Simulation summary

SnGeSi6 (P-42m) was studied in DFT-PBE, where its lattice parameter along the a axis equals 5.643 Å, its c equals 5.652 Å, its ρ_calc equals 3.321 g/cm³, its average distance from each atom to its closest neighbor equals 2.422 Å, its smallest first-neighbour distance of germanium equals 2.440 Å and its distance from germanium to the furthest atom in its first coordination sphere equals 2.440 Å.
BaSr3Pb4 (Cm) was studied in DFT-PBE, where its smallest first-neighbour distance of lead equals 3.145 Å and its distance from lead to the furthest atom in its first coordination sphere equals 3.868 Å.
In3Ga2P4As (R3m) (under 4 GPa pressure) was studied in DFT-PBEsol, where its calculated band gap equals 0.67 eV.
Within PW91, a sheet of ScTeCl is found to have an ionisation energy of 7.00 eV.
Within GW (G₀W₀@PBE), ZnTe (F-43m) is found to have a calculated band gap of 1.75 eV. When ZnTe (F-43m) is measured, the band gap is 2.26 eV (298 K).
Within DFT-PBE, PbTiO4 (Cmmm) ((001) in-plane biaxial strain of -1.2%) is found to have a calculated band gap of 0.88 eV.
Within DFT-PBEsol, CuAu (Pm-3m) is found to have a calculated band gap of 0.00 eV.
A sheet of In2Te3 (-1% biaxial strain in its plane) was studied in DFT-PBEsol, where its density of electronic states g(E) within roughly 0.2 eV on either side of the Fermi level equals 0.393 states/eV per atom and its average in-plane stress (tensile positive) equals -0.950 N/m.
Within DFT-PBE, Li3Ga (Fm-3m) is found to have a density of electronic states g(E) within roughly 0.2 eV on either side of the Fermi level of 0.387 states/eV per atom, a shear modulus (VRH average) of 16.66 GPa, an E_VRH of 41.17 GPa, a stiffness matrix element C11 of 58.35 GPa, a stiffness matrix element C12 of -2.15 GPa and a stiffness matrix element C13 of 21.45 GPa.
A two-dimensional (2D) nanosheet of Ge2SeTe was studied in DFT (LDA), where its conduction band minimum below the vacuum level equals 3.87 eV.
CoNi4Cu5 (P-6m2) was studied in DFT-PBEsol (remark: doubtful), where its density of electronic states g(E) within roughly 0.2 eV on either side of the Fermi level equals 0.908 states/eV per atom.
TiCoNiSi6 (P3m1) (+1.5% shear strain between [0001] and [11-20]) was studied in DFT-PBEsol, where its density of electronic states g(E) within roughly 0.2 eV on either side of the Fermi level equals 0.253 states/eV per atom, its total energy per atom referenced to zero strain equals 1.036 meV/atom and its tangential stress equals 1.604 GPa.
Within MACE-MPA-0 (machine-learned potential), cuprous chromite (C2/m) (under 10 GPa pressure) (remark: doubtful: it relaxed to a cell whose proportions differ from the given one's by over 8%) is found to have a volume of 10.9 Å³ per atom. As measured, CuCrO2 (R-3m) at ambient pressure has a volume of 10.91 Å³/atom (diffraction).
V2Se5 (I4/mmm) (at 6 GPa) was studied in LAK, where its calculated band gap equals 0.00 eV.
Ga2SeTe2 (R-3m) (in the Sb2SeTe2 lattice) was studied in rev-vdW-DF2, where its density of electronic states g(E) within roughly 0.2 eV on either side of the Fermi level equals 0.537 states/eV per atom.
ZrPdS4 (P2/m) was studied in WC (remark: doubtful: it includes the strain energy of another functional's geometry), where its ΔEf equals -0.84 eV/atom.
Within DFT-PBE, Ti3VO8 (P-4m2) (+0.8% uniaxial strain along [001]) is found to have a lattice parameter along the a axis of 3.779 Å, a c of 9.708 Å, a ρ_calc of 3.864 g/cm³, an average distance from each atom to its closest neighbor of 1.936 Å, a smallest first-neighbour distance of titanium of 1.939 Å and a distance from titanium to the furthest atom in its first coordination sphere of 2.031 Å.
Within DFT-PBEsol, Sr2CuO3 (Immm) is found to have a volume of 14.3 Å³ per atom. When it is measured, the volume is 14.54 Å³/atom (diffraction).
Within revPBE, BaTiGe (P4/nmm) ((001) in-plane biaxial strain of -1.6%) is found to have a calculated band gap of 0.00 eV.
zeta-dimanganese nitride (Pbcn) (under uniaxial strain of -1.2% in the [001] direction) was studied in DFT-PBEsol, where its density of electronic states g(E) within roughly 0.4 eV on either side of the Fermi level equals 0.807 states/eV per atom, its spin polarization near EF equals 5.77 % and its max. atomic spin moment ms equals 2.025 Bohr magnetons. Experimentally, unstrained Mn2N (orthorhombic, Pbcn) has an ordered moment of 1.6 μB (for Mn, 120 K).
Within MS2, zinc-blende SnGe is found to have a density of electronic states g(E) within roughly 0.2 eV on either side of the Fermi level of 0.019 states/eV per atom.
Within rigid-ion Morse (force field), Sc2ZnSnO6 (P-6m2) is found to have a volume of 12.3 Å³ per atom.
In5Ga3Te3Se5 (Cm) (under uniaxial strain of -3% in the [010] direction) was studied in PBE+D3(BJ), where its distance from tellurium to the furthest atom in its first coordination sphere equals 2.813 Å and its mean transverse normal strain equals 0.736 %.
Within DFT (LDA), NiCuAl2 (P4/mmm) (in the RuCuAl2 lattice) is found to have a calculated band gap of 0.00 eV.
Mo5Al3 (I4/mcm) was studied in DFT (LDA), where its volume equals 14.7 Å³ per atom.
WPbS2Se2 (P3m1) was studied in PET-MAD-S 1.6 (machine-learned potential) (remark: doubtful: it includes the strain energy of another functional's geometry), where its ΔEf equals -0.16 eV/atom.
Within DFT-PBE, InGa3Al2N6 (Cm) (under uniaxial strain of -1% in the [010] direction) is found to have a total energy per atom referenced to zero strain of 0.987 meV/atom and a longitudinal stress in uniaxial tension (+) or compression (−) of -2.639 GPa.
Within HSE06@PBE, SrZrO2I2 (P4mm) is found to have a calculated band gap of 2.26 eV.
A two-dimensional (2D) nanosheet of MnNiCl4 was studied in DFT-PBE, where its max. atomic spin moment ms equals 4.780 Bohr magnetons.
W2IrPt (Pmm2) was studied in DFT (LDA) (remark: doubtful: it includes the strain energy of another functional's geometry), where its ΔEf equals -0.29 eV/atom.
Within DFT-r2SCAN, zinc-blende ZnS (F-43m) is found to have a volume of 19.6 Å³ per atom. Experiment gives it a volume of 19.09 Å³/atom (diffraction).
Within DFT-HSE06, Ba3HfTi2O9 (Amm2) (+2.4% uniaxial strain along [001]) is found to have a calculated band gap of 4.20 eV.